Computed values

| Formula | Space group | lab value | Theory | Remark | Result |
|---|---|---|---|---|---|
| Mn5Cu3 | P4/mmm | - | DFT-r2SCAN | the magnetic order is undecided | largest atomic moment 3.80 μB; magnetisation 0.42 T; size of the spin polarisation at Fermi level 21 %; lead of parallel spins over the best other order -157 meV per magnetic atom |
| HfNb₂O₅ | P-1 | - | DFT-r2SCAN | - | largest atomic moment 0.23 μB; magnetisation 0.00 T; lead of parallel spins over the best other order -13 meV per magnetic atom |
| NaNiPO₄ | Fdd2 | - | r2SCAN+U | - | largest atomic moment 1.72 μB; magnetisation 0.00 T; lead of parallel spins over the best other order -9 meV per magnetic atom |
| BaBiPdNbO₆ | R3 | - | DFT-HSE06 | - | largest atomic moment 1.34 μB; magnetisation 0.00 T; lead of parallel spins over the best other order -25 meV per magnetic atom |
| Rh₃B₇O₁₃Br | F-43c | - | DFT-HSE06 | - | largest atomic moment 0.63 μB; magnetisation 0.00 T |
| ZrMnP₂S | I4/mmm | - | r2SCAN+rVV10 | - | largest atomic moment 3.62 μB; magnetisation 0.00 T; size of the spin polarisation at Fermi level 0.00 %; lead of parallel spins over the best other order -87 meV per magnetic atom |
| CsKCoH₃ | Cmcm | - | DFT-r2SCAN | - | largest atomic moment 1.44 μB; magnetisation 0.00 T; lead of parallel spins over the best other order -2 meV per magnetic atom |
| CuMnTeO₆ | Pna2₁ | - | r2SCAN+U | - | largest atomic moment 2.60 μB; magnetisation 0.00 T; lead of parallel spins over the best other order -5 meV per magnetic atom |
| Ba2BiCoO5 | Pna21 | - | r2SCAN+U | - | largest atomic moment 2.71 μB; magnetisation 0.00 T; lead of parallel spins over the best other order -3 meV per magnetic atom |
| BaLa₂MnO₆ | Immm | - | r2SCAN+U | - | largest atomic moment 2.59 μB; magnetisation 0.00 T; lead of parallel spins over the best other order -29 meV per magnetic atom |
| NaMoSi₂O₆ | C2/c | - | DFT-r2SCAN | - | largest atomic moment 1.47 μB; magnetisation 0.00 T |
| PrTb₂ScFe₈Si₄C₄ | C2/c | - | DFT-r2SCAN | 4f moments left out | largest atomic moment 1.94 μB; magnetisation 0.00 T; size of the spin polarisation at Fermi level 0.00 %; lead of parallel spins over the best other order -140 meV per magnetic atom |
| HfTi₂O₅ | P6₃/mmc | - | r2SCAN+U | - | largest atomic moment 0.57 μB; magnetisation 0.00 T; lead of parallel spins over the best other order -73 meV per magnetic atom |
| MnRu₂O₆ | P-31m | - | r2SCAN+U | - | largest atomic moment 3.83 μB; magnetisation 0.12 T; size of the spin polarisation at Fermi level 100 % |
| Co₈NiGe | Cmmm | - | DFT-r2SCAN | - | largest atomic moment 1.97 μB; magnetisation 1.53 T; size of the spin polarisation at Fermi level 56 %; lead of parallel spins over the best other order 7 meV per magnetic atom |
| V₁₂Si₅O₂₄ | C2 | - | r2SCAN+U | - | largest atomic moment 2.13 μB; magnetisation 0.00 T; lead of parallel spins over the best other order -237 meV per magnetic atom |
| CmCoAl | Imma | - | DFT-r2SCAN | - | largest atomic moment 6.85 μB; magnetisation 0.00 T; size of the spin polarisation at Fermi level 0.00 %; lead of parallel spins over the best other order -37 meV per magnetic atom |
| Cu₂CoScO₅ | P-1 | - | r2SCAN+U | - | largest atomic moment 0.62 μB; magnetisation 0.00 T; lead of parallel spins over the best other order -42 meV per magnetic atom |
| L21 Fe₂VGe | - | - | DFT-PBEsol | - | largest atomic moment 0.88 μB; magnetisation 0.00 T; size of the spin polarisation at Fermi level 0.00 %; lead of parallel spins over the best other order -23 meV per magnetic atom |
| Nb₅Fe₄Pd | C2/m | - | DFT-r2SCAN | - | largest atomic moment 2.78 μB; magnetisation 0.49 T; size of the spin polarisation at Fermi level 3 %; lead of parallel spins over the best other order -7 meV per magnetic atom |
| BaVSi₂O₆ | I4/m | - | r2SCAN+U | the magnetic order is undecided | largest atomic moment 1.75 μB; magnetisation 0.00 T |
| ZrMo₂O₅ | Pm-3n | - | DFT-r2SCAN | - | largest atomic moment 0.45 μB; magnetisation 0.00 T; size of the spin polarisation at Fermi level 0.00 %; lead of parallel spins over the best other order -5 meV per magnetic atom |
| LiFePO₄ | Pnma | ordered moment = 3.8 μB (olivine, for Fe, neutron diffraction), saturation moment per atom = 0.6286 μB (orthorhombic olivine, single crystal, in a saturating field, 5 K, pulsed-field magnetization) | r2SCAN+U | - | largest atomic moment 3.46 μB; magnetisation 0.00 T; lead of parallel spins over the best other order -13 meV per magnetic atom |
| Sc₂ZrCoPd₈ | P4/mmm | - | DFT-r2SCAN | the magnetic order is undecided | largest atomic moment 1.82 μB; magnetisation 0.11 T; size of the spin polarisation at Fermi level 39 % |
| NiFeAl₂S₅ | C2 | - | r2SCAN+rVV10 | - | largest atomic moment 3.39 μB; magnetisation 0.00 T; lead of parallel spins over the best other order -59 meV per magnetic atom |
| FeInO₂F₂ | I4₁md | - | DFT-r2SCAN | - | largest atomic moment 3.75 μB; magnetisation 0.00 T; lead of parallel spins over the best other order -250 meV per magnetic atom |
| VMnC | Pna2₁ | - | DFT-r2SCAN | - | largest atomic moment 2.34 μB; magnetisation 0.61 T; size of the spin polarisation at Fermi level 10 %; lead of parallel spins over the best other order 19 meV per magnetic atom |
| ErMnO3 | R3 | - | r2SCAN+U | 4f moments left out | largest atomic moment 3.87 μB; magnetisation 0.81 T; lead of parallel spins over the best other order 65.7 meV per magnetic atom |
| Mn₃RuC | P-4m2 | - | DFT-r2SCAN | - | largest atomic moment 2.80 μB; magnetisation 0.00 T; size of the spin polarisation at Fermi level 0.00 %; lead of parallel spins over the best other order -191.4 meV per magnetic atom |
| Ni₂InAlO₅ | Cmcm | - | r2SCAN+U | - | largest atomic moment 1.67 μB; magnetisation 0.00 T; lead of parallel spins over the best other order -8 meV per magnetic atom |
| KNa₂Ca₄Fe₈As₈P₄ | P-1 | - | DFT-r2SCAN | - | largest atomic moment 2.73 μB; magnetisation 0.00 T; size of the spin polarisation at Fermi level 0.00 %; lead of parallel spins over the best other order -271.5 meV per magnetic atom |
| Ga₂IrO₅ | P2/m | - | DFT-r2SCAN | - | largest atomic moment 0.47 μB; magnetisation 0.04 T; size of the spin polarisation at Fermi level 15 % |